Task: estimate the r2SCAN result for ordered Ta1.5Nb0.5MoC3 (space group #156).
Answer: formation energy from the elements -0.45 eV per atom

Task: estimate the r2SCAN result for Ga5Al3N7P (space group #156).
Answer: volume per atom 12.0 Å³ per atom

Q: What does r2SCAN give for HfZr2SnO8 (space group #111)?
A: The formation energy from the elements is -3.24 eV per atom.

Q: What does PBEsol give for MgSnO3 (space group #63)?
A: The volume per atom is 10.9 Å³ per atom.

Task: estimate the r2SCAN result for ZnGa4P4S (space group #160) (biaxially strained by +1.5% in the (11-20) plane).
Answer: out-of-plane strain ε_⊥ for the (11-20) orientation -0.751 %

Task: estimate the HSE06 result for YbWO4 (space group #65).
Answer: density of states N(E) averaged over approximately E_F ± 0.2 eV 0.480 states/eV per atom

Task: estimate the rev-vdW-DF2 result for HfTiBS (space group #186).
Answer: volume per atom 14.5 Å³ per atom

Task: estimate the mBEEF result for YScB4 (space group #71).
Answer: density of states N(E) averaged over approximately E_F ± 0.2 eV 0.292 states/eV per atom

Q: What does PBEsol give for Al5NP4 (space group #82)?
A: The ε(0) is 11.4.

Q: What does r2SCAN give for V2O5 (space group #12)?
A: The volume per atom is 14.1 Å³ per atom.
Measurements on V2O5 (C2/m) find a volume of 12.42 Å³/atom (diffraction).

Q: What does HSE06 give for ordered Mg0.25Hg0.5Zn0.25Te (space group #115) (remark: without LO-TO splitting)?
A: The maximum zone-center phonon frequency (no LO-TO splitting) is 271 cm-1.

Task: estimate the HSE03 result for CaGa2SiN4 (space group #121) (at a pressure of 3 GPa).
Answer: calculated band gap E_g 3.00 eV

Task: estimate the r2SCAN result for RbAuC2 (space group #123).
Answer: maximum zone-centre phonon frequency ω_max of the modelled cell 2026 cm-1

Q: What does vdW-DF3-opt1 give for CdHfO3 (space group #148) (biaxially strained by +2.4% in the (10-10) plane)?
A: The strain energy per atom is 8.742 meV atom⁻¹ and the mean in-plane stress σ_∥ (positive = tensile) is 4.493 GPa.

Task: estimate the PBEsol result for ordered BeSiAs1.5P0.5 (space group #5).
Answer: speed of sound (longitudinal, polycrystalline) 6.667 km/s, transverse elastic wave velocity in the polycrystal 4.033 km/s and Debye temperature Θ_D from the average sound velocity 505.1 K

Q: What does Stillinger-Weber (force field) give for ordered Hg0.25Cd0.75S0.25Se0.75 (space group #8)?
A: The bulk modulus B_0 is 55 GPa.